{"compound": "PbAl2TiO6", "space_group": "R32, #155", "method": "PBE", "calculated smallest direct gap [eV]": 1.241}
{"compound": "PtGeO2", "space_group": "P4mm, #99", "method": "PBE0@PBE", "calculated smallest direct gap [eV]": 2.535}
{"compound": "ordered W0.5Mo0.5S0.75Te1.25", "space_group": "Pm, #6", "system": "-1.2% equibiaxial strain in (001)", "method": "rev-vdW-DF2", "calculated smallest direct gap [eV]": 0.446}
{"compound": "3R-molybdenum(IV) selenide", "space_group": "R3m, #160", "system": "-2% equibiaxial strain in (0001)", "method": "GFN1-xTB (tight binding)", "remark": "doubtful: it relaxed to a cell whose proportions differ from the given one's by over 8%", "calculated smallest direct gap [eV]": 1.416, "lab value": "unstrained MoSe2 (P63/mmc): smallest direct gap 1.47 eV (single crystal, optical absorption)"}
{"compound": "ordered AlTe0.25Se0.5S0.25", "space_group": "P3m1, #156", "method": "PBE+D3(BJ)", "calculated smallest direct gap [eV]": 1.244}
{"compound": "ordered Sn0.5Si0.5O2", "space_group": "F-43m, #216", "method": "rSCAN", "calculated smallest direct gap [eV]": 3.416}
{"compound": "antimony(III) sulfide", "system": "nanosheet, uniaxially strained by +0.8% along a shortest lattice vector", "method": "SCAN", "calculated smallest direct gap [eV]": 1.173}
{"compound": "ordered Ge0.5Si0.5O2", "space_group": "C2, #5", "method": "LDA", "calculated smallest direct gap [eV]": 3.907}
{"compound": "ordered Cd0.5Hg0.5S", "space_group": "R3m, #160", "method": "r²SCAN", "calculated smallest direct gap [eV]": 0.497}
{"compound": "α-disodium disulfide", "method": "r²SCAN", "calculated smallest direct gap [eV]": 2.095}
{"compound": "wurtzite aluminium arsenide", "space_group": "P63mc, #186", "system": "-3% equibiaxial strain in (0001)", "method": "PBE0@PBE", "calculated smallest direct gap [eV]": 3.406, "lab value": "unstrained AlAs (F-43m): smallest direct gap 3.02 eV"}
{"compound": "Cs2TiBrI5", "space_group": "I4mm, #107", "method": "LDA", "calculated smallest direct gap [eV]": 0.641}
{"compound": "Al4O5", "space_group": "Cmcm", "system": "at 5 GPa", "method": "HSE06@PBE", "calculated smallest direct gap [eV]": 1.674}
{"compound": "TaNbO5", "space_group": "P21/m, #11", "system": "uniaxial strain ∥ [010]: -2.4%", "method": "PBE0@PBE", "calculated smallest direct gap [eV]": 4.741}
{"compound": "ordered Sc0.25Ga0.25Al0.5N", "space_group": "P4/mmm, #123", "method": "PBE", "calculated smallest direct gap [eV]": 0.822}
{"compound": "ZnSiO3", "space_group": "Imm2", "system": "+2.4% biaxial strain in the (100) plane", "method": "PBEsol", "calculated smallest direct gap [eV]": 1.964}
{"compound": "MgZn2O3", "space_group": "Cm, #8", "system": "Cm chemical order, 44% hetero-pairs", "method": "r²SCAN", "calculated smallest direct gap [eV]": 2.087, "lab value": "MgZn2O3 (alloy, P63mc): band gap 3.99 eV (film, optical transmission)"}
{"compound": "LuF3", "space_group": "P-3m1", "method": "r²SCAN", "calculated smallest direct gap [eV]": 7.382}
{"compound": "K4HgCS", "space_group": "R3m, #160", "method": "WC", "calculated smallest direct gap [eV]": 0.427}
{"compound": "barium indium tantalate", "space_group": "P4/mmm, #123", "method": "HSEsol", "calculated smallest direct gap [eV]": 3.333}
{"compound": "tantalum(V) oxide", "space_group": "Cmmm, #65", "system": "uniaxial strain ∥ [001]: +1.5%", "method": "PBE", "calculated smallest direct gap [eV]": 2.730, "lab value": "unstrained Ta2O5 (Amm2): band gap 4.0 eV (powder, diffuse reflectance)"}
{"compound": "wurtzite gallium monoarsenide", "method": "WC", "calculated smallest direct gap [eV]": 0.434, "lab value": "GaAs (F-43m): band gap 1.35 eV (direct)"}
{"compound": "gallium(III) phosphate", "space_group": "I-4, #82", "method": "PBE+D3(BJ)-ATM", "calculated smallest direct gap [eV]": 5.016, "lab value": "GaPO4 (P3121): band gap 7.1 eV"}
{"compound": "TiGe", "space_group": "F-43m, #216", "system": "at the lattice parameters of PbGe", "method": "HSE06", "calculated smallest direct gap [eV]": 1.012}
{"compound": "α-quartz-type beryllium difluoride", "method": "PBE", "calculated smallest direct gap [eV]": 8.666}
{"compound": "Nb2O5", "space_group": "Pmmn", "system": "+0.75% biaxial strain in the (010) plane", "method": "HSE06@PBE", "calculated smallest direct gap [eV]": 4.988, "lab value": "unstrained Nb2O5 (orthorhombic, Pbam): band gap 3.5 eV"}
{"compound": "Zn3S2Se", "space_group": "P3m1, #156", "system": "+3.6% equibiaxial strain in (0001)", "method": "HSE06@PBE", "calculated smallest direct gap [eV]": 2.457}
{"compound": "ordered Ga0.75Al0.25P", "space_group": "R3m, #160", "system": "+2.4% equibiaxial strain in (0001)", "method": "revTPSS", "calculated smallest direct gap [eV]": 1.257}
{"compound": "hafnium(IV) chloride", "space_group": "P2/c, #13", "system": "uniaxial strain ∥ [100]: -1%", "method": "HSE06@PBE", "calculated smallest direct gap [eV]": 5.502}
{"compound": "SrBaZr2O6", "space_group": "P4/mmm", "method": "HSE06@PBE", "calculated smallest direct gap [eV]": 5.445}
{"compound": "ordered Sn0.25Si0.75O2", "space_group": "P3, #143", "method": "HSE06@PBE", "calculated smallest direct gap [eV]": 5.359}
{"compound": "gallium monosulfide", "space_group": "P-6m2, #187", "method": "HSE06@PBE", "calculated smallest direct gap [eV]": 2.398, "lab value": "GaS (hexagonal, P63/mmc): smallest direct gap 3.05 eV"}